First-principles data

Formula  Symmetry  Case  observed  Theory  Computed bandgap energy [eV]
Sn₄S₅Se₂Te  P3m1, No. 156  -  -  HSE06+D3(BJ)  0.00
C₈H₈N₂O₂  C2/c, No. 15  pressure: 3 GPa  -  GW (G0W0@PBE)  3.72
Cu₂Na₄PSb  Amm2, No. 38  -  -  DSH  1.42
Ga₂InY₂N₅  I4mm, No. 107  -  -  r²SCAN+rVV10  0.81
Na2LaScTe4  P2/m  -  -  HSE06 hybrid DFT  1.71
PbCdCu₂Te₄  I4̄2m, No. 121  -  -  r2SCAN meta-GGA  0.00
C₃H₃N₃S₃  P1̄, No. 2  pressure: 2 GPa  -  HSE12s  2.84
GaAu₄Ca₂Ge₃  P4̄m2, No. 115  -  -  HSE06 hybrid DFT  0.00
La2Pt  Pnma  -  -  DFT (PBEsol)  0.00
Hf3ZrO8  Amm2  +3% biaxial strain in the (001) plane, other dimensions held  -  GW (G0W0@HSE06)  6.08
PtPd₆  C2/m, No. 12  cell parameters taken from Rh₆Pt  -  DFT (PBEsol)  0.00
ZnGeO₃  R32, No. 155  cell parameters taken from NiGeO₃  -  r2SCAN meta-GGA  2.57
RuLu  Pm3̄m, No. 221  -  -  rSCAN  0.00
Cd₆Zn₄SeSTe₈  P1, No. 1  (001)-plane biaxial strain: +1%, cell clamped out of plane  -  mBJ  1.82
Hf₂Ge  I4/mcm, No. 140  under uniaxial strain of +3% in the [110] direction, other dimensions fixed  unstrained Hf2Ge (I4/mcm): band gap 0 eV (metallic, no gap)  r2SCAN meta-GGA  0.00
HfZr2MoN4  C2  -  -  HSE06 hybrid DFT  0.00